With DFT-PBEsol, we obtain for ordered LaAl0.5Ga0.5S3 (space group P4/mmm, #123) a mean atomic volume of 20 Å³/atom.
Calculations on Th2SbN2 (space group I4/mmm, #139) (at 2 GPa) with PET-OMat-S (machine-learned potential) yield a mean atomic volume of 22 Å³/atom. Measurements on Th2SbN2 (I4/mmm) at ambient pressure find a volume of 22.25 Å³/atom (diffraction).